First-principles data

- Ir3Co (space group Pm-3m): rSCAN (remark: doubtful: a missing or small moment may come from starting with too little spin, or none) mean atomic volume 13.3 Å^3/atom
- Ta2NbC2Si (space group I4mm), keeping the Ta2VC2Si lattice: r²SCAN product of resistivity and electron mean free path along the c direction 651.8 10⁻¹⁶ Ω m²
- Ca3ZnAl3In2 (space group P-62m): GGA-PBEsol electronic density of states near the Fermi level (within about 0.2 eV) 0.402 states/eV per atom, modulus of rigidity (Hill average) 31.12 GPa, modulus of elasticity (Hill average) 77.63 GPa, c11 83.97 GPa, c12 25.72 GPa, c13 42.91 GPa
- CaAuIn2 (space group Cmcm): r²SCAN mean atomic volume 23.6 Å^3/atom; vs measured: volume 23.29 Å³/atom (diffraction)
- La3Zn2Ga (space group P4/mmm): BLYP electronic density of states near the Fermi level (within about 0.2 eV) 1.163 states/eV per atom
- Ca2HgNBi (space group P4/mmm): r²SCAN electronic density of states near the Fermi level (within about 0.2 eV) 0.271 states/eV per atom, modulus of rigidity (Hill average) 33.90 GPa, modulus of elasticity (Hill average) 86.18 GPa, c11 113.0 GPa, c12 28.32 GPa, c13 44.68 GPa
- CaCuF6 (space group R-3), (0001) in-plane biaxial strain of +1.6%: r²SCAN mean atomic volume 13.2 Å^3/atom
- RbScC2O6 (space group R-3): SevenNet-0 (machine-learned potential) (remark: without LO-TO splitting) highest-frequency Γ mode without LO–TO splitting 1361 cm-1
- La2BiO2 (space group I4/mmm), (001) in-plane biaxial strain of +0.8%: HSE06 mean atomic volume 23.8 Å^3/atom
- CsYS2 (space group R-3m): r²SCAN (remark: without LO-TO splitting) highest-frequency Γ mode without LO–TO splitting 273 cm-1
- mazorite (Ba3P2O8): DD-RSH-CAM calculated minimum direct band gap 9.243 eV
- HgTe (space group F-43m): GGA-PBEsol (remark: doubtful: the differences between the cells may be largely numerical noise or rounding) mean phonon thermal conductivity κph at a temperature of 300 K 2.385 W m-1 K-1, average κL at room temperature (isotopically pure) 2.397 W m-1 K-1; vs measured: thermal conductivity 0.02 W/(cm K), or 2 W/(m K)
- BaCd2C3N6 (space group C2/m): GGA-PBEsol polycrystalline longitudinal sound velocity 4.813 km s⁻¹, transverse elastic wave velocity in the polycrystal 2.108 km s⁻¹, Debye temperature ΘD from the average sound velocity 288.5 K
- WSnS4 (space group P-6m2): LDA (remark: doubtful: it includes the strain energy of another functional's geometry) ΔHf -0.52 eV per atom
- CoRh2Pt (space group I-4m2), keeping the RuRh2Pt lattice: HSE06 (remark: doubtful: the run may have ended in a false, metastable or unconverged electronic or spin state) lowest q = 0 optical phonon frequency ν_opt (minus sign if imaginary) -282.8 cm-1
- Mg6ZnAl (space group Pm-3): N12-SX (remark: doubtful) electronic density of states near the Fermi level (within about 0.2 eV) 0.259 states/eV per atom